Compound & Symmetry & Functional & Remark & Result & measured \\
\hline
CuC$_{3}$N$_{3}$H$_{4}$Br & P$\bar{1}$ & r2SCAN+rVV10 & - & mean atomic volume 11.7 A^3/atom & volume = 12.20 Å³/atom (203 K, diffraction) \\
Sr$_{2}$H$_{3}$F & Pmc2$_{1}$ & r2SCAN & - & n-type DOS effective mass 2.4 mₑ; conduction band effective density of states N$_{c}$ at 300 K 9.4e+19 per cm³; splitting between the lowest and second-lowest conduction bands 0.00 eV; m$_{h}$* 4.5 mₑ; effective hole mass for density of states calculations 6.8 mₑ; 300 K effective density of valence-band states N$_{V}$ 4.5e+20 per cm³ & - \\
Sc$_{2}$Rh$_{2}$Zn & Immm & r2SCAN & - & mean Bader effective charge Q$_{B}$ of Sc 1.58 e; mean Bader effective charge Q$_{B}$ of Rh -1.54 e; mean Bader effective charge Q$_{B}$ of Zn -0.08 e & - \\
Mg$_{2}$Ni$_{3}$Sb & R$\bar{3}$m & r2SCAN & - & average Bader volume per Mg atom 6.0 Å^3; average Bader volume per Ni atom 17.8 Å^3; average Bader volume per Sb atom 24.1 Å^3 & - \\
Tl$_{2}$AgScF$_{6}$ & Fm$\bar{3}$m & r2SCAN & - & average Bader volume per Tl atom 28.8 Å^3; average Bader volume per Ag atom 18.0 Å^3; average Bader volume per Sc atom 7.9 Å^3; average Bader volume per F atom 14.5 Å^3 & - \\
RbPtWO$_{6}$ & Imma & r2SCAN & - & cohesive energy per atom with spin-orbit coupling (SOC) 5.00 eV atom⁻¹ & - \\
CuInO$_{3}$ & R3m & r2SCAN & - & average Bader volume per Cu atom 9.1 Å^3; average Bader volume per In atom 11.6 Å^3; average Bader volume per O atom 11.9 Å^3 & - \\
delta1-MoN & - & r2SCAN & - & number of 4d electrons per molybdenum atom in filled states 4.5; band center ε_4d − E$_{F}$ of occupied Mo states -4.49 eV; number of 2p electrons per nitrogen atom in filled states 4.0; band center ε_2p − E$_{F}$ of occupied N states -6.74 eV & - \\
Y$_{4}$PtPTe$_{2}$ & P2/m & r2SCAN+rVV10 & - & interband ε$_{2}$ averaged over 800–2500 nm 14 & - \\
Sc2MnC3 & Pbam & r2SCAN & - & D(E$_{F}$) 0.27 per eV per atom & - \\
Ta$_{8}$B$_{11}$ & Imm2 & r2SCAN & - & average Bader volume per Ta atom 12.3 Å^3; average Bader volume per B atom 8.9 Å^3 & - \\
BaCu$_{3}$Rh$_{4}$O$_{12}$ & Im$\bar{3}$ & r2SCAN+U & - & heat of formation -1.15 eV atom⁻¹ & - \\
Ca$_{2}$Rh$_{3}$Ga & R$\bar{3}$m & r2SCAN & - & R at λ = 450 nm 58 %; R at λ = 550 nm 64 %; R at λ = 633 nm 63 %; R at λ = 650 nm 62 % & - \\
BaGeV$_{2}$O$_{8}$ & C2/m & r2SCAN & - & mean Bader effective charge Q$_{B}$ of Ba 1.70 e; mean Bader effective charge Q$_{B}$ of Ge 2.63 e; mean Bader effective charge Q$_{B}$ of V 2.28 e; mean Bader effective charge Q$_{B}$ of O -1.11 e & - \\
ordered Hf$_{0.25}$Zr$_{0.75}$Si & Pm & r2SCAN & - & C11 318 GPa; C12 77.0 GPa; C13 80.8 GPa; C22 258 GPa; C23 113 GPa; C33 247 GPa & - \\
MnPd3Zn4 & P4/mmm & r2SCAN & elastically unstable & C11 132 GPa; C12 148 GPa; C13 120 GPa; C33 166 GPa; C44 86.7 GPa; C66 87.0 GPa & - \\
YbRu2Ge2 & I4/mmm & r2SCAN & - & interband part of Im ε(ω) at a photon energy of 3 eV 12; interband part of Im ε(ω) at a photon energy of 5 eV 8.5 & - \\
MgMnF$_{4}$ & Cmmm & r2SCAN+U & - & separation of the two highest valence bands in the VBM spin channel 0.06 eV; absolute energy difference between the majority- and minority-spin VBMs 2.95 eV & - \\
Ba3U2VO9 & P-3m1 & r2SCAN+U & - & n-type DOS effective mass 5.3 mₑ; conduction band effective density of states N$_{c}$ at 300 K 3.1e+20 per cm³; energy separation to the next conduction band of the same spin 0.00 eV; m$_{h}$* 7.4 mₑ; effective hole mass for density of states calculations 11 mₑ; 300 K effective density of valence-band states N$_{V}$ 9.1e+20 per cm³ & - \\
Li$_{2}$CoAlO$_{4}$ & C2/m & r2SCAN+U & - & lithium electric field gradient (V$_{zz}$) 0.02 ×10²¹ V/m²; quadrupole asymmetry parameter for lithium 0.15; absolute value of the nuclear quadrupole coupling constant of lithium 0.019 MHz; highest NQR transition frequency for Li 0.010 MHz; cobalt electric field gradient (V$_{zz}$) -1.26 ×10²¹ V/m²; quadrupole asymmetry parameter for cobalt 0.39 & - \\
PdSBrCl & P-1 & r2SCAN+rVV10 & - & number of 4d electrons per palladium atom in filled states 8.8; Pd 4d-band center vs. VBM (occupied states) -2.25 eV; number of 3p electrons per sulfur atom in filled states 4.1; S 3p-band center vs. VBM (occupied states) -4.03 eV; number of 4p electrons per bromine atom in filled states 5.0; Br 4p-band center vs. VBM (occupied states) -2.45 eV & - \\
Ti3IrO & Cmcm & r2SCAN & metallic, and in good metals electrons carry most of the heat & Pugh's ductility index (B/G) 2.18; longitudinal speed of sound 6.20 km s⁻¹; shear sound velocity 3.31 km s⁻¹; mean sound speed 3.70 km s⁻¹; Debye characteristic temperature 463 K; theoretical minimum κ$_{L}$ 1.3 W/(m K) & - \\
SmGdO$_{2}$S & P3m1 & r2SCAN shifted to the HSE06 gap & 4f levels left out & energy at which direct absorption first reaches 1 per micrometre 4.60 eV; calculated absorption onset energy minus bandgap 0.57 eV; energy at which direct absorption first reaches 10 per micrometre 5.08 eV; 589 nm absorption coefficient due to k-conserving transitions 0.00 per μm; ideal solar cell efficiency η (thickness L = 0.5 μm, direct absorption) 0.0 % & - \\
La$_{6}$CoIn$_{2}$C & R$\bar{3}$ & r2SCAN & - & absorption cross section per unit volume of a small sphere in water from 400 to 700 nm 16 μm²/μm³; absorption cross section per unit volume of a small sphere in water from 700 to 1350 nm 6.1 μm²/μm³ & - \\